First-principles data

1. RuRhPt$_{4}$Al$_{6}$ [No. 139]: PET-OMat-S (machine-learned potential) lowest optical phonon at the zone centre (negative if imaginary) 55.03 cm⁻¹
2. MgSc$_{3}$Ir$_{2}$ [No. 123]: PET-MAD-S 1.6 (machine-learned potential) volume 19.3 Å³/atom
3. NiGaF$_{6}$ [No. 148]: PBEsol magnetic moment 0.12 μB/atom
4. TiPt5 [Cmmm]: MACE-MPA-0 (machine-learned potential) shear modulus (Hill average) 87.28 GPa, Young's modulus (Hill average) 233.6 GPa, Poisson's ratio (Hill average) 0.338, longitudinal speed of sound in a polycrystal 4.411 km/s, transverse speed of sound in a polycrystal 2.181 km/s, elastic Debye temperature 292.8 K
5. AgGeSiP3 [P1]: r2SCAN volume 20.1 Å³/atom
6. ScAu2Cd [Fm-3m], on the lattice of CeAu2Cd: r2SCAN+SOC density of states within about 0.2 eV of the Fermi level 0.553 states/eV per atom
7. aluminum monoxycarbide [No. 166]: PBEsol (remark: without LO-TO splitting) highest zone-center phonon 759 cm-1
8. Sr2O5I [C2]: PBEsol density of states within about 0.2 eV of the Fermi level 0.398 states/eV per atom
9. HfNbSe$_{2}$Te$_{2}$ [No. 164]: HSE06+D3(BJ) (remark: without LO-TO splitting) highest zone-center phonon 304 cm-1
10. Sc2In2BN5 [R3m]: PBEsol (remark: without LO-TO splitting) highest zone-center phonon 692 cm-1
11. SrPdH$_{6}$ [No. 166]: PBEsol+SOC (remark: without LO-TO splitting) highest zone-center phonon 1972 cm-1
12. Be$_{2}$SnSiP$_{4}$ [No. 82]: r2SCAN formation energy -0.36 eV/atom
13. Al$_{6}$P$_{3}$SbAs$_{2}$ [No. 8], in the Ga$_{6}$P$_{3}$SbAs$_{2}$ lattice: MACE-MPA-0 (machine-learned potential) lowest optical phonon at the zone centre (negative if imaginary) 67.51 cm⁻¹
14. rock-salt RbI [Fm-3m]: B3PW91 calculated smallest direct gap 5.260 eV [expt.: band gap = 6.1 eV (rocksalt)]
15. Au$_{7}$Rh [No. 225], in the Ir$_{7}$Rh lattice: HSE06 density of states within about 0.2 eV of the Fermi level 0.356 states/eV per atom
16. BaSn$_{3}$Pd [No. 107]: LDA (VWN) density of states within about 0.2 eV of the Fermi level 0.357 states/eV per atom
17. Ta$_{2}$W$_{3}$Ru$_{2}$ [No. 166]: PET-MAD-S 1.6 (machine-learned potential) shear modulus (Hill average) 107.6 GPa, Young's modulus (Hill average) 278.7 GPa, elastic constant C11 379.8 GPa, elastic constant C12 171.6 GPa, elastic constant C13 134.2 GPa, elastic constant C33 395.9 GPa
18. MgYScPt$_{2}$ [No. 119], +0.5% equibiaxial strain in (001): optB88-vdW density of states within about 0.2 eV of the Fermi level 0.729 states/eV per atom
19. K2HfF4Br2 [C2/m]: HSE06 electron effective mass 0.51 m_e
20. KBaSb [No. 194]: PBEsol formation energy -0.82 eV/atom
21. Ir$_{2}$SnGeSe$_{8}$ [No. 2]: r2SCAN+D3(BJ) (remark: doubtful: the cell and its end members may not have kept one structure) energy of mixing from IrSnSe4 and IrGeSe4 in the C2/m structure 6.301 meV/atom
22. Cu2ZrP2 [P-3m1]: r2SCAN density 6.042 g/cm³, mean distance to the nearest neighbour 2.374 Å, lattice constant a 3.800 Å, lattice constant c 6.160 Å, mean distance from the P site to its 7 nearest neighbours 2.476 Å
23. ZrSiC$_{2}$ [No. 186], -2.25% equibiaxial strain in (0001), other strain components zero: HSE06 calculated smallest direct gap 1.522 eV, energy relative to the unstrained cell 17.37 meV/atom, mean in-plane stress, positive in tension -9.661 GPa
24. ZnHfSiO$_{5}$ [No. 15]: PBEsol (remark: doubtful) hole mass (harmonic mean over directions) 3.163 m_e
25. MgZn2SSe2 [Imm2]: PBEsol volume 22.4 Å³/atom
26. Pb$_{2}$CdSnTe$_{4}$ [No. 99]: HSE06 volume 32.5 Å³/atom
27. Sr$_{2}$PdAg [No. 123]: r2SCAN lattice constant a 3.799 Å, lattice constant c 7.635 Å, density 5.870 g/cm³, mean distance to the nearest neighbour 3.263 Å
28. CdHg$_{2}$Zn$_{2}$Se$_{5}$ [No. 119], +2% equibiaxial strain in (001): PET-OMat-S (machine-learned potential) energy relative to the unstrained cell 3.314 meV/atom, mean in-plane stress, positive in tension 0.934 GPa
29. Ca$_{4}$Sn$_{2}$SeO$_{7}$ [No. 6]: r2SCAN formation energy -2.46 eV/atom
30. Sn8SSe6Te [Cmmm]: PBEsol volume 26.5 Å³/atom
31. Tl$_{4}$H$_{4}$TeSe$_{3}$ [No. 1]: HSE06+D3 volume 27.2 Å³/atom
32. hexagonal boron nitride, +1.5% uniaxial strain parallel to [1$\bar{1}$00]: RS-DDH calculated smallest direct gap 6.725 eV [expt.: BN (hexagonal (h-BN), P63/mmc): smallest direct gap = 6.4 eV (film, 300 K, photocurrent spectroscopy)]